Calculated properties

Ta3IrRu3Al (space group I4mm) | DFT (PBEsol) | volume 15.0 Å³ per atom
CdF2 (space group P42/mnm) | DFT (PBEsol) | volume 15.2 Å³ per atom; vs experimental value: CdF2 (Fm-3m): volume 13.03 Å³/atom (diffraction)
LaZr8 (space group I4/mmm) | r2SCAN+SOC | volume 24.3 Å³ per atom
CaRhZn2 (space group Cmcm) | r2SCAN+SOC | volume 18.7 Å³ per atom
monoclinic double perovskite Sr2InNbO6 | DFT (PBEsol) | volume 13.3 Å³ per atom; vs experimental value: volume 13.36 Å³/atom (diffraction)
Ti2MnFe (space group Fm-3m) | DFT (PBEsol) | volume 12.5 Å³ per atom
YAgSTe (space group C2/m) | MACE-MPA-0 (machine-learned potential) | volume 26.2 Å³ per atom
Re3S3Se2Te (space group Cm) | r2SCAN+rVV10 | volume 20.1 Å³ per atom
K2YO6I (space group Fm-3m) | HSE06 hybrid DFT | volume 13.9 Å³ per atom
Ca6CuPd2Au3 (space group Cmmm) | r2SCAN meta-GGA | volume 22.6 Å³ per atom
NiBiO4 (space group I4_1md) | r2SCAN meta-GGA | volume 11.6 Å³ per atom
RbAgH2Br4 (space group I222) | DFT (PBEsol) | volume 27.1 Å³ per atom